Computed values

| compound | symmetry | case | method | remark | top zone-centre optical mode [cm-1] | observed |
|---|---|---|---|---|---|---|
| MoSSe | P-6m2 | +2% biaxial strain in the (0001) plane, other dimensions held | GFN1-xTB (tight binding) | doubtful: it relaxed to a cell whose proportions differ from the given one's by over 8%; without LO-TO splitting | 377 | MoSSe (Janus 2H-type monolayer, P3m1): highest zone-centre phonon 444 cm⁻¹ (monolayer, 10 K, Raman) |
| chromium tantalate | Cmmm | under biaxial strain of -2% in the (001) plane | MACE-MPA-0 (machine-learned potential) | without LO-TO splitting | 840 | - |
| CdZn3Se3Te | Pmm2 | - | PBE | without LO-TO splitting | 211 | - |
| Pb2TiSnO6 | P4/mmm | - | AM05 | without LO-TO splitting | 740 | - |
| Pt2BeGe | Fm-3m | - | SevenNet-0 (machine-learned potential) | without LO-TO splitting | 104 | - |
| In2GaAsSb2 | P3m1 | - | PET-OMat-S+D3(BJ) (machine-learned potential) | without LO-TO splitting | 209 | - |
| Ge4STe3 | Pm | - | SevenNet-l3i5 (machine-learned potential) | without LO-TO splitting | 204 | - |
| 2H delafossite silver aluminate | - | - | PBEsol | without LO-TO splitting | 782 | AgAlO2 (3-layer polytype, R-3m): highest zone-centre phonon 711 cm⁻¹ (powder, Raman) |
| B4P3N | P-43m | - | GFN1-xTB (tight binding) | without LO-TO splitting | 831 | - |
| InBiPBr | - | free-standing 2D crystal, +1% in-plane biaxial strain | PBE | without LO-TO splitting | 247 | - |
| TiSi | Cmmm | +4.5% biaxial strain in the (001) plane, other dimensions held | LDA | without LO-TO splitting | 324 | - |
| Cd3HgSe2Te2 | Pmm2 | - | Stillinger-Weber (force field) | without LO-TO splitting | 245 | - |
| rutile germanium dioxide | P42/mnm | (001) in-plane biaxial strain of +1.5%, no out-of-plane cell relaxation | PBE | without LO-TO splitting | 753 | unstrained GeO2 (rutile, P42/mnm): highest zone-centre phonon 870 cm⁻¹ (B2g Raman) |
| Ni3FeSi4 | R3 | - | MACE-MPA-0 (machine-learned potential) | without LO-TO splitting | 384 | - |
| Mg5ZnO6 | P31m | - | PBEsol | without LO-TO splitting | 554 | - |
| Zn7S4Se3 | R3m | - | Stillinger-Weber (force field) | without LO-TO splitting | 463 | - |
| wurtzite ZnSe | P63mc | -2.4% biaxial strain in the (10-10) plane | PET-OMAD-S (machine-learned potential) | without LO-TO splitting | 231 | unstrained ZnSe (zinc blende, F-43m): highest zone-centre phonon 205 cm⁻¹ (powder, 300 K, Raman scattering) |
| GaAlAsSb | R3m | ε_[0001] = +2%, uniaxial | PBEsol | without LO-TO splitting | 321 | - |
| ordered Si0.5Ge0.5 | Pmma | ε = +3.6% along [001], all other strain components zero | Tersoff (force field) | without LO-TO splitting | 484 | Si0.5Ge0.5 (diamond-type random alloy, Fd-3m): highest zone-centre phonon 490 cm⁻¹ (film, 300 K, Raman scattering) |
| InGaNAs | Pmm2 | - | PET-OMat-S (machine-learned potential) | without LO-TO splitting | 424 | - |
| InGaAlAs3 | P3m1 | - | PBE | without LO-TO splitting | 344 | - |
| antimony telluride | R-3m | under an applied pressure of 4 GPa | PBE+D3 | without LO-TO splitting | 170 | Sb2Te3 (rhombohedral, R-3m) at ambient pressure: highest zone-centre phonon 165 cm⁻¹ (Raman spectroscopy) |
| Nb2CP MAX phase | - | - | r2SCAN | without LO-TO splitting | 602 | - |
| PbZrO2Se | P4/mmm | under an applied pressure of 2.5 GPa | PBE | without LO-TO splitting | 403 | - |
| Hf2GeSiO8 | Cmm2 | - | MACE-MPA-0 (machine-learned potential) | without LO-TO splitting | 829 | - |
| ordered Mg0.25Zn0.75O | Cm | (100) in-plane biaxial strain of +2.4%, no out-of-plane cell relaxation | PBEsol | without LO-TO splitting | 503 | - |
| 1T-platinum diselenide | P-3m1 | under an applied pressure of 1 GPa | PBE+D3(BJ) | without LO-TO splitting | 218 | - |
| platinum disulfide | P-3m1 | - | GFN1-xTB (tight binding) | without LO-TO splitting | 255 | PtS2 (P-3m1): highest zone-centre phonon 343 cm⁻¹ (film, Raman) |
| PdPtTe2 | P-3m1 | - | SevenNet-0 (machine-learned potential) | without LO-TO splitting | 105 | - |
| Rb3Cl2I | P-6m2 | with the lattice vectors of K3Cl2I | LDA | without LO-TO splitting | 197 | - |
| ordered SnSe1.25S0.75 | Cm | - | PET-MAD-S 1.6 (machine-learned potential) | without LO-TO splitting | 304 | - |
| lead scandium niobate | Pmm2 | - | MACE-MPA-0 (machine-learned potential) | without LO-TO splitting | 708 | - |